DFT results

crystal  space group  case  experiment  functional  remark  result
GaCr3Mn2S8  R-3m, rhombohedral  -  -  GGA-PBEsol  not the ground state  lattice constant a 7.061 Å; lattice constant c 17.38 Å; density 3.930 g/cm³; mean distance to the nearest neighbour 2.357 Å
CdPb2S2Se  Imm2, orthorhombic  -  -  HSE  -  lattice constant a 4.096 Å; lattice constant b 6.002 Å; lattice constant c 12.44 Å; density 7.275 g/cm³; mean distance to the nearest neighbour 2.810 Å; shortest distance from S to its first shell of neighbours 2.702 Å
Ga2Y2Sc3N7  R3m, rhombohedral  -2.4% biaxial strain in the (0001) plane  -  r²SCAN  -  lattice constant a 3.159 Å; lattice constant c 55.05 Å; density 5.760 g/cm³; mean distance to the nearest neighbour 2.222 Å; shortest distance from Y to its first shell of neighbours 2.329 Å; longest distance from Y to its first shell of neighbours 2.351 Å
δ-SnAu  P63/mmc, hexagonal  +1.5% uniaxial strain along [0001]  unstrained SnAu (δ, NiAs type, P63/mmc): density = 11.74 g/cm³; unstrained SnAu (δ, P63/mmc): a = 4.323, c = 5.517 Å  r²SCAN  -  lattice constant a 4.342 Å; lattice constant c 5.668 Å; density 11.33 g/cm³; mean distance to the nearest neighbour 2.857 Å; shortest distance from Au to its first shell of neighbours 2.834 Å; longest distance from Au to its first shell of neighbours 2.880 Å
Li5HCl4  I4/mmm  +1% uniaxial strain along [110]  -  HSE  -  lattice constant a 3.544 Å; lattice constant c 24.89 Å; density 1.886 g/cm³; mean distance to the nearest neighbour 2.300 Å; shortest distance from H to its first shell of neighbours 2.048 Å; longest distance from H to its first shell of neighbours 2.048 Å
La2SiO5 (lanthanum oxyorthosilicate)  C2/c, monoclinic  +3% biaxial strain in the (001) plane  -  r²SCAN  -  lattice constant a 11.78 Å; lattice constant b 12.21 Å; lattice constant c 11.40 Å; density 4.754 g/cm³; mean distance to the nearest neighbour 1.920 Å; shortest distance from Si to its first shell of neighbours 1.637 Å
PbHgAg2S2Te2  C2, monoclinic  -2% uniaxial strain along [010]  -  r²SCAN  -  lattice constant a 13.94 Å; lattice constant b 6.029 Å; lattice constant c 6.264 Å; density 6.611 g/cm³; mean distance to the nearest neighbour 2.605 Å; shortest distance from Pb to its first shell of neighbours 2.586 Å
Al3BAs3Sb  Amm2, orthorhombic  -2% uniaxial strain along [001]  -  HSE  -  lattice constant a 3.950 Å; lattice constant b 7.930 Å; lattice constant c 11.03 Å; density 4.213 g/cm³; mean distance to the nearest neighbour 2.294 Å; shortest distance from Sb to its first shell of neighbours 2.357 Å
AlWMo4  C2/m, monoclinic  +2% biaxial strain in the (001) plane  -  r²SCAN  -  lattice constant a 10.09 Å; lattice constant b 3.208 Å; lattice constant c 6.244 Å; density 10.37 g/cm³; mean distance to the nearest neighbour 2.691 Å; shortest distance from Mo to its first shell of neighbours 2.662 Å
AgYSe2  P-421m, tetragonal  -  AgYSe2 (orthorhombic, AgErSe2 type, P212121): density = 5.79 g/cm³ (X-ray density)  GGA-PBEsol  -  lattice constant a 6.623 Å; lattice constant c 4.280 Å; density 6.274 g/cm³; mean distance to the nearest neighbour 2.716 Å
C6H11AuCl2S3  P212121, orthorhombic  -1% uniaxial strain along [001]  C6H11AuCl2S3 (P212121): a = 8.44, b = 9.092, c = 14.985 Å (173 K, diffraction, on the paper's own axes)  HSE06+D3  -  lattice constant a 8.421 Å; lattice constant b 9.185 Å; lattice constant c 14.91 Å; density 2.575 g/cm³; mean distance to the nearest neighbour 1.336 Å; shortest distance from H to its first shell of neighbours 1.089 Å
Ga2Al3P5  R3m  +1.2% uniaxial strain along [11-20]  -  r²SCAN  -  lattice constant a 3.865 Å; lattice constant c 47.21 Å; density 3.038 g/cm³; mean distance to the nearest neighbour 2.366 Å; shortest distance from P to its first shell of neighbours 2.364 Å; longest distance from P to its first shell of neighbours 2.377 Å
CuScSeTe  R3m  -1.5% uniaxial strain along [11-20]  -  r²SCAN  -  lattice constant a 4.351 Å; lattice constant c 19.97 Å; density 4.849 g/cm³; mean distance to the nearest neighbour 2.574 Å; shortest distance from Se to its first shell of neighbours 2.550 Å; longest distance from Se to its first shell of neighbours 2.641 Å
Mg4S2SeTe  P3m1, trigonal  +2% biaxial strain in the (0001) plane  -  GGA-PBEsol  -  lattice constant a 4.290 Å; lattice constant c 13.16 Å; density 2.912 g/cm³; mean distance to the nearest neighbour 2.522 Å; shortest distance from Mg to its first shell of neighbours 2.438 Å; longest distance from Mg to its first shell of neighbours 2.822 Å
Ir4CoAl5  P4/mmm  -  -  r²SCAN  -  lattice constant a 2.970 Å; lattice constant c 14.78 Å; density 12.27 g/cm³; mean distance to the nearest neighbour 2.550 Å; shortest distance from Ir to its first shell of neighbours 2.573 Å; longest distance from Ir to its first shell of neighbours 3.016 Å
TaAg8  I4/mmm  +0.8% biaxial strain in the (001) plane  -  GGA-PBEsol  -  lattice constant a 8.896 Å; lattice constant c 3.825 Å; density 11.45 g/cm³; mean distance to the nearest neighbour 2.823 Å; shortest distance from Ag to its first shell of neighbours 2.817 Å; longest distance from Ag to its first shell of neighbours 2.991 Å
Ge6Se5Te  C2/m  -1% biaxial strain in the (010) plane  -  r²SCAN  -  lattice constant a 13.16 Å; lattice constant b 4.048 Å; lattice constant c 11.44 Å; density 5.748 g/cm³; mean distance to the nearest neighbour 2.669 Å; shortest distance from Ge to its first shell of neighbours 2.583 Å
Pb4MgSSe4  I4/m, tetragonal  -  -  HSE  -  lattice constant a 9.453 Å; lattice constant c 6.091 Å; density 7.329 g/cm³; mean distance to the nearest neighbour 2.820 Å; shortest distance from Pb to its first shell of neighbours 2.901 Å; longest distance from Pb to its first shell of neighbours 3.254 Å
Li3PSe4  Pmn21  -1.6% biaxial strain in the (010) plane  -  HSE  -  lattice constant a 8.055 Å; lattice constant b 7.037 Å; lattice constant c 6.440 Å; density 3.345 g/cm³; mean distance to the nearest neighbour 2.314 Å; shortest distance from P to its first shell of neighbours 2.202 Å
Cu2SrO2  I41/amd, tetragonal  +2% biaxial strain in the (001) plane  unstrained Cu2SrO2 (I41/amd): a = 5.469, c = 9.826 Å (powder), density = 5.54 g/cm³ (single crystal, X-ray density, X-ray diffraction)  r²SCAN  -  lattice constant a 5.565 Å; lattice constant c 9.710 Å; density 5.448 g/cm³; mean distance to the nearest neighbour 1.959 Å; shortest distance from Sr to its first shell of neighbours 2.439 Å; longest distance from Sr to its first shell of neighbours 2.783 Å
Ni3MnFe  Cmcm, orthorhombic  -  -  r²SCAN  -  lattice constant a 3.336 Å; lattice constant b 18.62 Å; lattice constant c 3.722 Å; density 8.243 g/cm³; mean distance to the nearest neighbour 2.448 Å; shortest distance from Mn to its first shell of neighbours 2.499 Å
GaAlAu2O4  R-3m, rhombohedral  -  -  r²SCAN  -  lattice constant a 2.951 Å; lattice constant c 36.84 Å; density 9.947 g/cm³; mean distance to the nearest neighbour 1.995 Å
IrAuF6  R-3  -  -  GGA-PBEsol  -  lattice constant a 5.118 Å; lattice constant c 14.98 Å; density 7.376 g/cm³; mean distance to the nearest neighbour 1.972 Å
C7H5Br2NO2  P-1, triclinic  at 3 GPa  C7H5Br2NO2 (P-1): a = 4.259, b = 8.674, c = 12.083 Å (single crystal, 293 K, single-crystal X-ray diffraction, on the paper's own axes)  HSE06+D3  -  lattice constant a 4.125 Å; lattice constant b 8.392 Å; lattice constant c 11.17 Å; density 2.708 g/cm³; mean distance to the nearest neighbour 1.233 Å; shortest distance from N to its first shell of neighbours 1.277 Å